Simulation summary

Crystal & Space group & System & measured & Theory & Result \\
\hline
Ga2Au3Y (111) & Pnma & - & - & r2SCAN meta-GGA & surface energy γ 0.95 J m-2 \\
Al2Te2Se & Imm2 & - & - & r2SCAN meta-GGA & E_f -0.69 eV per atom \\
ilmenite-type MnGeO3 & - & - & - & r²SCAN+U & theoretical E_g (direct) 2.68 eV \\
In4Co2Zr4Mg & P2/m & spin-restricted & - & r2SCAN meta-GGA & mass per unit volume 7.20 g/cm³; cohesive energy 4.30 eV per atom; total DOS at the Fermi energy 0.671 per eV per atom \\
V3GeC2 & P6_3/mmc & temperature: 1600 & - & PET-OMat & spread in axial thermal expansivity (largest minus smallest) from 300 to 1600 K, by molecular dynamics with a foundation-model potential 6.4 10⁻⁶/K \\
SnHgLi2Se4 & I-42m & - & - & AFQMC on cohesion (against r²SCAN) & ΔE_coh (AFQMC − DFT) 0.08 eV per atom \\
L10 TiGa & P4/mmm & (211) surface & - & r2SCAN meta-GGA & surface energy γ 1.79 J m-2 \\
wurtzite LiBr & - & - & LiBr (Fm-3m): optical gap = 7.2 eV (lowest absorption peak) & HSE06 hybrid DFT & theoretical E_g (direct) 6.15 eV \\
orthorhombic NiYO3 perovskite & - & - & - & r2SCAN meta-GGA & E_FM − E_min (minimum over collinear and non-collinear orders) 0.0 meV per magnetic atom \\
Ag3AsSe3 & R3c & - & - & DD-r²SCANH with spin-orbit coupling & theoretical band gap 1.55 eV \\
In2TaTi3N2 & P3m1 & - & - & r2SCAN meta-GGA & modulus of rigidity (G) 98 GPa; Young's modulus 245 GPa \\
GaCoY & Pnma & - & - & r2SCAN meta-GGA & mass per unit volume 6.62 g/cm³; signed distance to the hull of all other phases (positive above) 52 meV per atom; cohesive energy 4.35 eV per atom; total DOS at the Fermi energy 0.59 per eV per atom \\
ordered Mg0.5Hg0.5Te & R3m & - & - & r²SCAN+rVV10 & net magnetization 0.00 μ_B/atom \\
TiCrLiO4 & Imma & - & - & HSE06 hybrid DFT & volume 10.2 Å3/atom \\
Mg3TeO6 & R-3 & - & - & derived from diffusion Monte Carlo on cohesion (with LDA's fixed nodes) and from the RPA on formation and cohesion (on r²SCAN's orbitals) & RPA underbinding in the cohesive energy 0.06 eV per atom \\
Heusler GaTaCo2 & - & - & - & r2SCAN meta-GGA & modulus of rigidity (G) 107 GPa; Young's modulus 276 GPa \\
Mo2Cu3O9 & P2_1/m & - & - & r2SCAN meta-GGA & modulus of rigidity (G) 29 GPa; Young's modulus 74 GPa \\
Ti5In2Sb & I4/mmm & - & - & r²SCAN+rVV10 & modulus of rigidity (G) 69 GPa; Young's modulus 173 GPa \\
FeLiF3 & Cmc2_1 & - & - & r2SCAN meta-GGA & volume 11.0 Å3/atom \\
perovskite VYO3 & Pnma & - & - & r²SCAN+U+rVV10 & net magnetization 0.40 μ_B/atom \\
MgScO4B & Pmc2_1 & - & - & HSE06 hybrid DFT & theoretical E_g (direct) 5.36 eV \\
Fe3Ti5 & Immm & - & - & r2SCAN meta-GGA & modulus of rigidity (G) 74 GPa; Young's modulus 174 GPa \\
MgY6Si2S14 & P3 & - & - & diffusion Monte Carlo on cohesion (with LDA's fixed nodes, against r²SCAN) & diffusion Monte Carlo correction to the cohesive energy 0.10 eV per atom \\
fluorite CaF2 & - & - & cohesive energy = 5.36 eV per atom (heats of formation) & diffusion Monte Carlo on cohesion (with LDA's fixed nodes) & cohesive energy E_coh from diffusion quantum Monte Carlo 5.50 eV per atom \\